Q: What does MACE-MPA-0 (machine-learned potential) give for α-germanium?
A: The volume per atom is 23.4 Å^3/atom.
When it is measured, the volume is 22.63 Å³/atom (298 K, diffraction).

Q: What does PET-OMat-S (machine-learned potential) give for MoWNb₂ (P2/m, no. 10) (-1.2% biaxial strain in the (100) plane)?
A: The volume per atom is 16.9 Å^3/atom.